Computed values

MACE-MPA-0 (machine-learned potential) predicts that the Hg-Ag-Pd compound Hg4Ag2Pd3 (space group Fmm2) has a volume of 18.7 Å3/atom.
GGA-PBEsol predicts that Cs4O6SSe (space group P3m1) has a volume of 23.8 Å3/atom.
GGA-PBEsol gives strontium indium phosphide (SrInP) (space group P4/nmm) a volume of 27.9 Å3/atom.
r²SCAN+D3(BJ) gives NbPtS3Te (space group Pm) a volume of 20.4 Å3/atom.
r²SCAN predicts that In6AlGa3P10 (space group Pm) has a volume of 23.6 Å3/atom.
PET-OMat-S (machine-learned potential) predicts that cobalt indium oxide (Co3In2O8) (space group C2/m) has a volume of 10.7 Å3/atom.
LDA gives B1 zirconium(III) nitride a volume of 11.6 Å3/atom. Experimentally, it has a volume of 11.99 Å³/atom (diffraction).
SevenNet-l3i5 (machine-learned potential) predicts that CaMnF6 (space group C2/m) has a volume of 17.2 Å3/atom.
GGA-PBEsol predicts that CdSe5Sn5Te (space group Cm) has a volume of 26.4 Å3/atom.
PET-OMat-S (machine-learned potential) predicts that the Hf-Cu compound HfCu2 (space group P6/mmm) has a volume of 15.1 Å3/atom.
GGA-PBEsol gives Pd10Au2InBi3 (space group Pmmm) a volume of 17.0 Å3/atom.
HSE gives potassium sodium vanadium oxide (KNa2VO4) (space group I-42m) a volume of 15.2 Å3/atom.
r²SCAN+D3(BJ) gives As3Cl3S2Se (space group R3) a volume of 22.9 Å3/atom.
GGA-PBEsol predicts that the Y-Co-Zn compound Y3Co2Zn (space group P4/mmm) has a volume of 19.1 Å3/atom.
SevenNet-l3i5 (machine-learned potential) predicts that hafnium nickel gallium antimonide (Hf2Ni2GaSb) (space group I-42d) has a volume of 18.3 Å3/atom.
GGA-PBEsol gives the Ti-Au compound Ti2Au3 (space group P4/nmm) a volume of 16.4 Å3/atom.
GGA-PBEsol gives HfIrCuAl (space group F-43m) a volume of 15.1 Å3/atom.
GGA-PBEsol predicts that C2CuGa3La2Os4 (space group I4mm) has a volume of 15.6 Å3/atom.
MACE-MPA-0 (machine-learned potential) predicts that the Ni-Zn-Ga compound Ni3Zn3Ga (space group R-3m) has a volume of 13.5 Å3/atom.
r²SCAN gives rutile CrO2 (space group P42/mnm) a volume of 9.5 Å3/atom. Measurements on it find a volume of 9.50 Å³/atom (diffraction).
PET-OMat-S+D3(BJ) (machine-learned potential) predicts that ordered Mg0.2Cd0.8S (space group I-4m2) has a volume of 24.6 Å3/atom.
MACE-MPA-0 (machine-learned potential) predicts that manganese iridium selenide (Mn3Ir2Se8) (space group C2/m) (remark: not the ground state) has a volume of 22.6 Å3/atom.
Stillinger-Weber (force field) gives ordered Cd0.1Hg0.1Zn0.8S0.2Te0.8 (space group Cm) a volume of 27.4 Å3/atom.
MACE-MPA-0 (machine-learned potential) predicts that molybdenum aluminum carbide (Mo2AlC) (space group R3m) has a volume of 13.3 Å3/atom.